Calculated properties

Y2Ga2Sb (space group R-3m), no spin
functional: r2SCAN
atomic volume: 24 Å^3/atom

Bi11CuTa3ReO28 (space group P1)
functional: HSE06
atomic volume: 15 Å^3/atom

CuAu-ordered Ga2SbAs
functional: r2SCAN+rVV10
atomic volume: 25 Å^3/atom

GaTi2Nb3O13 (space group P2/m)
functional: r2SCAN
atomic volume: 13 Å^3/atom

NiAg4O (space group R3m)
functional: r2SCAN
atomic volume: 15 Å^3/atom

KTi9Nb3Al2Sn2Bi2 (space group C2/m)
functional: r2SCAN
atomic volume: 20 Å^3/atom

LaYbNiN (space group Cmcm)
functional: r2SCAN
atomic volume: 19 Å^3/atom

Ta5MoTe4 (space group Cmmm)
functional: LDA
atomic volume: 21 Å^3/atom

MnFeCo2 (space group P4/mmm)
functional: r2SCAN
atomic volume: 11 Å^3/atom

Ti4C2Bi2O (space group P-3m1)
functional: r2SCAN
atomic volume: 16 Å^3/atom

Cs2MgSnS4 (space group C2)
functional: r2SCAN+rVV10
atomic volume: 33 Å^3/atom

PbF2 (lead fluoride) (space group Fm-3m)
functional: r2SCAN
atomic volume: 17 Å^3/atom
observed: volume = 17.46 Å³/atom (diffraction)